Calculated properties

[GGA-PBE] Sn2SeTe (#166), uniaxial [1-100] strain of +4.5%: mean atomic volume = 30.8 Å³ per atom
[optB88-vdW] CdI2-type HfSe2: mean atomic volume = 25.7 Å³ per atom
[GGA-PBEsol] SnGe3Te4 (#166), (10-10) in-plane biaxial strain of +0.8%: mean atomic volume = 27.3 Å³ per atom
[PET-OMat-S (machine-learned potential)] Ni8GeSi7 (#6), uniaxial [001] strain of +3.6%: mean atomic volume = 12.4 Å³ per atom
[PET-OMat-S (machine-learned potential)] Ti3Hf3N4 (#155): mean atomic volume = 12.7 Å³ per atom
[PET-MAD-S 1.6 (machine-learned potential)] Pb2CO3Br2 (#127), under an applied pressure of 7.5 GPa: mean atomic volume = 17.6 Å³ per atom [observed: Pb2CO3Br2 (P4/mbm) at ambient pressure: volume 19.67 Å³/atom (diffraction)]
[SevenNet-l3i5 (machine-learned potential)] VYLi4O6 (#5): mean atomic volume = 9.9 Å³ per atom
[GGA-PBE] Ti2SiGe (#47): mean atomic volume = 15.6 Å³ per atom